Calculations on monoclinic Co-Pd compound CoPd [Pm] with GGA-PBEsol yield a minimum first-shell distance around Co of 2.459 Å and a first-shell Co bond distance (max.) of 2.800 Å.

Calculations on orthorhombic yttrium lutetium zirconium oxide YLuZr2O7 [Imma] with GGA-PBEsol (remark: without LO-TO splitting) yield a highest-frequency Γ mode without LO–TO splitting of 772 cm⁻¹.

With GGA-PBEsol, we obtain for monoclinic yttrium aluminum nitride YAlN2 [C2] a hole effective mass (harmonic mean over directions) of 0.457 m0.

With GGA-PBEsol, we obtain for trigonal Ca2AsCl [P3m1] a C33 of 66.97 GPa, a C44 of 3.76 GPa and a Poisson's ratio ν_H in the Hill approximation of 0.368.

With LDA, we obtain for hexagonal hafnium zirconium nitride HfZrN2 [P-6m2] (remark: doubtful) an avg. Fermi velocity v_F of 4.925 10⁵ m/s.

With PBE+D3(BJ), we obtain for hexagonal molybdenum rhenium sulfide Mo3ReS8 [P-6m2] (+1.6% biaxial strain parallel to (0001)) an electronic density of states near the Fermi level (within about 0.4 eV) of 0.277 states/eV per atom, a ΔE vs. the undeformed cell of 5.534 meV atom⁻¹ and an average in-plane normal stress (+ tensile, − compressive) of 3.176 GPa.

Calculations on tetragonal SnCoPF [P4/mmm] with GGA-PBE (remark: without LO-TO splitting) yield a highest-frequency Γ mode without LO–TO splitting of 353 cm⁻¹.

Calculations on monoclinic gallium aluminum oxide GaAlO3 [Cm] (pressurized to 20 GPa) with GGA-PBE (remark: doubtful: the result may have an error that comes from the set-up or the analysis) yield a first-shell Ga bond distance (max.) of 2.082 Å.

With GGA-PBEsol, we obtain for NiCo2AgAl2 [P-4m2] a mass density of 6.260 g/cm³, an average nearest-neighbor distance ⟨d_NN⟩ of 2.419 Å, a unit cell dimension a of 3.663 Å, a c-axis length of 13.38 Å and an average distance from the Ag site to its 10 nearest neighbors of 2.801 Å.

With GGA-PBEsol, we obtain for InAl2As2Bi [P3m1] a lowest optical phonon frequency at Γ (imaginary shown as negative) of 22.91 cm⁻¹.

Calculations on monoclinic Pb2Ge2S3Se3 [C2/m] with LDA yield an electronic density of states near the Fermi level (within about 0.2 eV) of 0.421 states/eV per atom.

Calculations on orthorhombic Li2AgAuPd2O4 [Pmm2] (+1% biaxial strain parallel to (100)) with GGA-PBE (remark: doubtful: the gap is so narrow that the bands may be inverted) yield an electron effective mass m* of 0.76 m0.

With GGA-PBEsol, we obtain for AgCuAl3 [P3m1] (-2.4% biaxial strain in the (0001) plane) a unit cell dimension a of 4.128 Å, a c-axis length of 15.81 Å, a mass density of 5.388 g/cm³, an average nearest-neighbor distance ⟨d_NN⟩ of 2.508 Å, a minimum first-shell distance around Al of 2.452 Å and a first-shell Al bond distance (max.) of 3.207 Å.

In experiments on InAs0.50Sb0.50 (alloy, zinc blende, F-43m), the band gap is 0.11 eV (film, 5 K, magneto-infrared transmission). Calculations on tetragonal In2SbAs [P-4m2] with r²SCAN yield a calculated E_gap of 0.00 eV.

Calculations on cubic tin nitride Sn3N4 [I-43d] with GGA-PBE yield an electron effective mass m* of 0.14 m0.

With LDA, we obtain for EuAgBi [P63/mmc] a magnetic moment of 2.32 μ_B/atom.